Simulation summary

When B$_{2}$AsBi (R3m, #160) (+1% [11$\bar{2}$0] uniaxial strain) is calculated with r²SCAN, the lattice parameter a is 3.643 Å, the unit-cell edge length c is 35.71 Å, the ρ is 7.373 g/cm³, the average nearest-neighbor distance is 2.158 Å, the minimum first-shell coordination distance d$_{min}$ of Bi is 2.278 Å and the longest center-to-vertex distance in the Bi coordination polyhedron is 2.395 Å.
We ran r²SCAN on the hafnium tungsten nitride HfWN$_{2}$ (P$\bar{6}$, #174) and found that its lattice parameter a is 5.231 Å, its unit-cell edge length c is 5.827 Å, its ρ is 14.08 g/cm³, its average nearest-neighbor distance is 2.091 Å, its minimum first-shell coordination distance d$_{min}$ of Hf is 2.100 Å and its longest center-to-vertex distance in the Hf coordination polyhedron is 2.212 Å.
When V$_{8}$Ga$_{4}$BC$_{3}$ (R3m, #160) (ε$_{biax}$ = +0.8% in the (0001) plane) is calculated with r²SCAN, the lattice parameter a is 5.869 Å, the unit-cell edge length c is 19.36 Å, the ρ is 6.327 g/cm³, the average nearest-neighbor distance is 2.191 Å, the minimum first-shell coordination distance d$_{min}$ of Ga is 2.687 Å and the longest center-to-vertex distance in the Ga coordination polyhedron is 3.210 Å.
When MnTe (F-43m) (-0.75% biaxial strain in the (111) plane) is calculated with GGA-PBEsol, the lattice parameter a is 6.227 Å, the ρ is 5.023 g/cm³, the average nearest-neighbor distance is 2.696 Å, the minimum first-shell coordination distance d$_{min}$ of Te is 2.696 Å, the longest center-to-vertex distance in the Te coordination polyhedron is 2.699 Å and the out-of-plane strain normal to (111) is 0.753 %. Experiment gives unstrained MnTe (hexagonal, P63/mmc) a density of 6 g/cm³ (298 K). Experiment gives unstrained MnTe (α, zinc blende, F-43m) a = 6.338 Å (298 K).
We ran r²SCAN on Ga4P2AsSb (P3m1) and found that its lattice parameter a is 3.998 Å, its unit-cell edge length c is 13.23 Å, its ρ is 4.874 g/cm³, its average nearest-neighbor distance is 2.414 Å, its minimum first-shell coordination distance d$_{min}$ of P is 2.357 Å and its longest center-to-vertex distance in the P coordination polyhedron is 2.423 Å.
We ran r²SCAN on TiBi2FeO6 (R-3) (+1.5% biaxial strain in the (0001) plane) and found that its lattice parameter a is 5.820 Å, its unit-cell edge length c is 13.01 Å, its ρ is 8.062 g/cm³, its average nearest-neighbor distance is 2.079 Å, its minimum first-shell coordination distance d$_{min}$ of Fe is 2.163 Å and its longest center-to-vertex distance in the Fe coordination polyhedron is 2.163 Å.
We ran r²SCAN on orthorhombic IrSi (ε$_{biax}$ = +1% in the (001) plane) and found that its lattice parameter a is 5.600 Å, its b-axis length is 3.301 Å, its unit-cell edge length c is 6.211 Å, its ρ is 12.74 g/cm³, its average nearest-neighbor distance is 2.410 Å and its minimum first-shell coordination distance d$_{min}$ of Ir is 2.410 Å. When IrSi (Pnma) is measured, a = 5.558, b = 3.211, c = 6.273 Å (diffraction, on the paper's own axes). When unstrained IrSi (Pnma) is measured, the density is 13.065 g/cm³ (X-ray).
When the vanadium titanium tantalum germanide VTiTaGe$_{3}$ (Imm2, #44) (15 GPa) is calculated with r²SCAN, the lattice parameter a is 3.539 Å, the b-axis length is 4.997 Å, the unit-cell edge length c is 10.50 Å, the ρ is 8.900 g/cm³, the average nearest-neighbor distance is 2.460 Å and the minimum first-shell coordination distance d$_{min}$ of Ge is 2.415 Å.
When ordered Cs$_{2}$Zn$_{0.5}$Cd$_{0.5}$SbH (Pm, #6) (+0.5% [001] uniaxial strain) is calculated with HSE, the lattice parameter a is 7.893 Å, the b-axis length is 4.679 Å, the unit-cell edge length c is 11.00 Å, the ρ is 4.151 g/cm³, the average nearest-neighbor distance is 2.598 Å and the minimum first-shell coordination distance d$_{min}$ of Cd is 1.869 Å.
We ran r2SCAN+D3(BJ) on the niobium tungsten zirconium sulfide NbWZr$_{2}$S$_{8}$ (P3m1, #156) (0.5 GPa) and found that its lattice parameter a is 3.394 Å, its unit-cell edge length c is 24.38 Å, its ρ is 4.887 g/cm³, its average nearest-neighbor distance is 2.502 Å, its minimum first-shell coordination distance d$_{min}$ of S is 2.460 Å and its longest center-to-vertex distance in the S coordination polyhedron is 2.538 Å.
We ran HSE on KMg$_{4}$PAs$_{2}$ (P4/mmm, #123) (4 GPa) and found that its lattice parameter a is 4.277 Å, its unit-cell edge length c is 9.716 Å, its ρ is 2.963 g/cm³, its average nearest-neighbor distance is 2.695 Å, its minimum first-shell coordination distance d$_{min}$ of Mg is 2.556 Å and its longest center-to-vertex distance in the Mg coordination polyhedron is 2.668 Å.
We ran GGA-PBEsol on Ru$_{2}$IrCo$_{3}$Ni$_{2}$ intermetallic (Pmmm, #47) (ε$_{biax}$ = -1.5% in the (001) plane) and found that its lattice parameter a is 3.522 Å, its b-axis length is 3.550 Å, its unit-cell edge length c is 7.324 Å, its ρ is 12.49 g/cm³, its average nearest-neighbor distance is 2.499 Å and its minimum first-shell coordination distance d$_{min}$ of Ni is 2.497 Å.
When the barium osmium fluoride BaOsF$_{6}$ (R$\bar{3}$m, #166) is calculated with HSE, the lattice parameter a is 7.580 Å, the unit-cell edge length c is 7.285 Å, the ρ is 6.068 g/cm³, the average nearest-neighbor distance is 2.051 Å, the minimum first-shell coordination distance d$_{min}$ of Ba is 2.828 Å and the longest center-to-vertex distance in the Ba coordination polyhedron is 2.920 Å.
We ran r²SCAN on Ga$_{7}$P$_{2}$As$_{2}$Sb$_{3}$ (R3m, #160) and found that its lattice parameter a is 4.110 Å, its unit-cell edge length c is 70.59 Å, its ρ is 5.139 g/cm³ and its average nearest-neighbor distance is 2.465 Å.
When Pd3Co (P63/mmc) (+0.75% biaxial strain in the (0001) plane) is calculated with GGA-PBEsol, the lattice parameter a is 5.423 Å, the unit-cell edge length c is 4.352 Å, the ρ is 11.33 g/cm³, the average nearest-neighbor distance is 2.660 Å, the minimum first-shell coordination distance d$_{min}$ of Pd is 2.659 Å and the longest center-to-vertex distance in the Pd coordination polyhedron is 2.764 Å.
We ran r²SCAN on the strontium copper oxide Sr$_{2}$Cu$_{3}$O$_{5}$ (Cmmm, #65) (ε$_{biax}$ = +2% in the (010) plane) and found that its lattice parameter a is 3.994 Å, its b-axis length is 19.07 Å, its unit-cell edge length c is 3.543 Å, its ρ is 5.488 g/cm³, its average nearest-neighbor distance is 2.040 Å and its minimum first-shell coordination distance d$_{min}$ of Sr is 2.618 Å. Experimentally, Sr2Cu3O5 (Cmmm) has a = 3.929 Å (290 K, powder X-ray diffraction, on the paper's own axes).